formula	symmetry	case	lab value	theory	remark	ω_max(Γ) [1/cm]
InB2N2P	P3m1	-	-	PET-OMat-S (machine-learned potential)	without LO-TO splitting	1177
fluorite CeO2	-	-2% biaxial strain in the (001) plane	unstrained CeO2 (cubic fluorite, Fm-3m): highest zone-centre phonon 464 cm⁻¹ (ceramic, 300 K, Raman scattering)	r2SCAN	without LO-TO splitting	470
HfIr3	Pm-3m	+2.4% biaxial strain in the (001) plane	-	r2SCAN	without LO-TO splitting	166
C15 ZrV2	-	-	-	r2SCAN	without LO-TO splitting	221
rock-salt NaBr	-	at 0.5 GPa	NaBr (Fm-3m): highest zone-centre phonon 135 cm⁻¹ (film, far-infrared transmission)	PBEsol+D3(BJ)	without LO-TO splitting	165
cubic RuCu2Al	#225	-	-	PW91	without LO-TO splitting	258
Ta3NbC4	I4/mmm	-	-	PBEsol	without LO-TO splitting	632
Janus SnSSe	-	+3% biaxial strain in the (0001) plane	-	PBE+D3(BJ)	without LO-TO splitting	285
antifluorite Mg2Si	-	-1.5% biaxial strain in the (001) plane	unstrained Mg2Si (Fm-3m): highest zone-centre phonon 266.9 cm⁻¹ (300 K, infrared-active TO mode)	PBEsol+D3(BJ)	without LO-TO splitting	317
cubic TaNb2	#227	-	-	PET-MAD-S 1.6 (machine-learned potential)	without LO-TO splitting	353
LiPdGa2	Fm-3m	-	-	PBEsol	without LO-TO splitting	358
hexagonal VTaCN	#187	-	-	PBEsol	without LO-TO splitting	751
rutile ZnF2	-	-	highest zone-centre phonon 522 cm⁻¹ (rutile, single crystal, B2g mode)	PBEsol	without LO-TO splitting	507
L12 YIn3	-	-	-	PBEsol	without LO-TO splitting	166
VSc	Pm-3m	-	-	PBEsol	not the ground state; without LO-TO splitting	242
W2Ta	I4/mmm	on the lattice of W2Mo	-	PET-MAD-S 1.6 (machine-learned potential)	without LO-TO splitting	197
rhombohedral HfGeN2	#160	-	-	PBEsol	without LO-TO splitting	655
rock-salt TaC	#225	-	-	PBEsol	without LO-TO splitting	561
fluorite-type CoSi2	-	at 10 GPa	-	r2SCAN	without LO-TO splitting	379
hexagonal YGa2	#191	-0.75% biaxial strain in the (11-20) plane	-	PBEsol	without LO-TO splitting	280
sphalerite ZnSe	-	+1.5% biaxial strain in the (001) plane	unstrained ZnSe (zinc blende, F-43m): highest zone-centre phonon 205 cm⁻¹ (powder, 300 K, Raman scattering)	PBEsol	without LO-TO splitting	206
rock-salt TiN	#225	+2.4% uniaxial strain along [111], other dimensions held	-	PET-OMAD-S (machine-learned potential)	without LO-TO splitting	513
trigonal PtCuAl3	#156	-	-	EAM (force field)	doubtful: it relaxed to a cell whose proportions differ from the given one's by over 8%; without LO-TO splitting	332
half-Heusler ScNiSb	F-43m	+1.2% uniaxial strain along [001]	-	PBEsol	without LO-TO splitting	248